According to HSE06, AgS₂ (space group No. 9) has a calculated largest E_g near the Fermi energy of 2.667 eV and a calculated HOMO-LUMO gap of 2.667 eV. At the HISS level, a tin-for-gallium substitution in Ga₂MnWO₈ (space group No. 65) (1 in 8) shows a calculated largest E_g near the Fermi energy of 1.956 eV, a calculated HOMO-LUMO gap of 0.000 eV, a total magnetization of the cell of 13 Bohr magnetons and a maximum spin magnetic moment on a single atom of 2.966 Bohr magnetons. At the HSE06 level, Ti substituting for V in V2OF4 (space group P-1) (1 in 8) shows a calculated largest E_g near the Fermi energy of 1.843 eV, a calculated HOMO-LUMO gap of 1.843 eV, a total magnetization of the cell of 15 Bohr magnetons and a maximum spin magnetic moment on a single atom of 2.304 Bohr magnetons. At the HSE06 level, a sheet of Na2HfI6 shows a calculated largest E_g near the Fermi energy of 3.407 eV and a calculated HOMO-LUMO gap of 3.407 eV. According to M06-HF, a selenium-for-sulfur substitution in Mg₃ZnS₄ (space group No. 215) (1 in 16) has a calculated largest E_g near the Fermi energy of 8.352 eV and a calculated HOMO-LUMO gap of 8.352 eV. According to HSE06, a ruthenium-for-silicon substitution (4-fold site) in benitoite-type BaSi₄O₉ (1 in 8) has a calculated largest E_g near the Fermi energy of 3.174 eV and a calculated HOMO-LUMO gap of 3.174 eV. According to EV93, a selenium-for-tellurium substitution (site 1 of 2) in MgCdTe₂ (space group No. 26) (3.12% Se) has a calculated largest E_g near the Fermi energy of 2.060 eV and a calculated HOMO-LUMO gap of 2.060 eV. At the HSE06 level, wolframite-type NiMoO4 (space group P2/c) (remark: not the ground state) shows a calculated largest E_g near the Fermi energy of 2.813 eV, a calculated HOMO-LUMO gap of 2.813 eV and a maximum spin magnetic moment on a single atom of 1.732 Bohr magnetons. Measurements on NiMoO4 (P2/c) find a band gap of 1.7 eV (polycrystal, 295 K, optical reflectance edge). Measurements on NiMoO4 (C2/m) find an ordered moment of 1.62 μB (for Ni, 1.5 K, neutron powder diffraction). At the r2SCAN+rVV10 level, CsRbH2 (space group P4/mmm) shows a calculated largest E_g near the Fermi energy of 2.948 eV and a calculated HOMO-LUMO gap of 2.948 eV. According to HISS, GaAl₆Sb₇ (space group No. 160) has a calculated largest E_g near the Fermi energy of 1.657 eV and a calculated HOMO-LUMO gap of 1.657 eV. According to HSE06, a neutral chlorine self-interstitial in RbLiTeCl₆ (space group No. 149) (27-atom cell) (remark: doubtful) has a calculated largest E_g near the Fermi energy of 2.038 eV. At the HSE06 level, titanite-type CaGe2O5 (space group C2/c) shows a calculated largest E_g near the Fermi energy of 4.627 eV and a calculated HOMO-LUMO gap of 4.627 eV. At the PBEsol level, a sodium-for-calcium substitution in cubic pyrochlore calcium pyroniobate (1 in 8) shows a calculated largest E_g near the Fermi energy of 2.084 eV and a calculated HOMO-LUMO gap of 0.000 eV. As measured, undoped Ca2Nb2O7 (phase not stated) has a band gap of 4.3 eV (powder). According to HSE06, a neutral phosphorus self-interstitial in RbNa₂Cu₃P₂ (space group No. 166) (32-atom cell) has a calculated largest E_g near the Fermi energy of 0.336 eV and a calculated HOMO-LUMO gap of 0.000 eV. According to optB86b-vdW, RbAg₂PS₂Se₂ (space group No. 5) has a calculated largest E_g near the Fermi energy of 0.865 eV and a calculated HOMO-LUMO gap of 0.865 eV. According to HSE06+D3(BJ), a cadmium-for-selenium substitution (site 2 of 2) in gallium monoselenide (GaSe) (space group No. 187) (1 in 16) has a calculated largest E_g near the Fermi energy of 0.365 eV and a calculated HOMO-LUMO gap of 0.000 eV. Experiment gives undoped GaSe (P-6m2) a band gap of 2.03 eV (300 K, quoted from Bube 1960). According to HSE12, Hg3Zn3Se4Te2 (space group Cm) has a calculated largest E_g near the Fermi energy of 1.195 eV and a calculated HOMO-LUMO gap of 1.195 eV. At the HSE06 level, I substituting for S (site 2 of 3) in Ag3PS4 (space group Pmn21) (1 in 16) shows a calculated largest E_g near the Fermi energy of 0.975 eV, a calculated HOMO-LUMO gap of 0.975 eV, a total magnetization of the cell of 1 Bohr magnetons and a maximum spin magnetic moment on a single atom of 0.230 Bohr magnetons. Experiment gives undoped Ag3PS4 (Pmn21) an optical gap of 2.43 eV (at room temperature, by diffuse reflectance). According to sX-LDA, Pb₃Zn₂S₅ (space group No. 8) has a calculated largest E_g near the Fermi energy of 1.158 eV and a calculated HOMO-LUMO gap of 1.158 eV. According to PBEsol, NaAgF₂ (space group No. 194) has a calculated largest E_g near the Fermi energy of 1.351 eV and a calculated HOMO-LUMO gap of 1.351 eV. According to MS-PBEl, Sr2CaO3 (space group P-3m1) has a calculated largest E_g near the Fermi energy of 3.752 eV and a calculated HOMO-LUMO gap of 3.752 eV. At the HSE06 level, Co substituting for In in In2Si2O7 (space group Fd-3m) (1 in 8) (remark: doubtful) shows a calculated largest E_g near the Fermi energy of 1.672 eV. According to HSE12, a neutral hafnium-site vacancy in Cs₂Ag₂HfSe₄ (space group No. 21) (36-atom cell) has a calculated largest E_g near the Fermi energy of 1.736 eV, a calculated HOMO-LUMO gap of 0.875 eV, a total magnetization of the cell of 2 Bohr magnetons and a maximum spin magnetic moment on a single atom of 0.339 Bohr magnetons. According to LDA, Hf substituting for Cu in stannite Cu2ZnGeSe4 (space group I-42m) (1 in 8) has a calculated largest E_g near the Fermi energy of 0.214 eV and a calculated HOMO-LUMO gap of 0.000 eV. When undoped Cu2ZnGeSe4 (I-4) is measured, the band gap is 1.38 eV (powder, diffuse reflectance). According to HSE06, an aluminum-for-gallium substitution in GaPSe₃Te (space group No. 1) (1 in 6) has a calculated largest E_g near the Fermi energy of 1.797 eV and a calculated HOMO-LUMO gap of 1.797 eV. According to HSE06, Mg₆SiO₈ (space group No. 225) has a calculated largest E_g near the Fermi energy of 6.857 eV and a calculated HOMO-LUMO gap of 6.857 eV. According to DD-RSH-CAM, a neutral Cl vacancy in Li2TlBiCl6 (space group R-3) (30-atom cell) (remark: doubtful) has a calculated largest E_g near the Fermi energy of 3.062 eV. At the HSE06 level, a neutral F interstitial in CuInAl4O8 (space group F-43m) (28-atom cell) (remark: doubtful) shows a calculated largest E_g near the Fermi energy of 1.116 eV. According to EV93, an antimony-for-tellurium substitution in a sheet of Ag₂TeI₆ (1 in 4) has a calculated largest E_g near the Fermi energy of 1.603 eV and a calculated HOMO-LUMO gap of 0.000 eV. At the DD-r2SCANH level, a selenium-for-oxygen substitution (site 1 of 14) in lanthanum pyrosilicate (La₂Si₂O₇) (space group No. 1) (1 in 28) shows a calculated largest E_g near the Fermi energy of 6.306 eV and a calculated HOMO-LUMO gap of 6.306 eV. According to HSE06, an yttrium-for-strontium substitution (site 2 of 2) in RaSr₃S₄ (space group No. 65) (16.7% Y) has a calculated largest E_g near the Fermi energy of 2.876 eV and a calculated HOMO-LUMO gap of 0.000 eV. According to r2SCAN, the neutral fluorine interstitial in K₃GeSe₃ (space group No. 12) (28-atom cell) has a calculated largest E_g near the Fermi energy of 1.903 eV and a calculated HOMO-LUMO gap of 0.299 eV.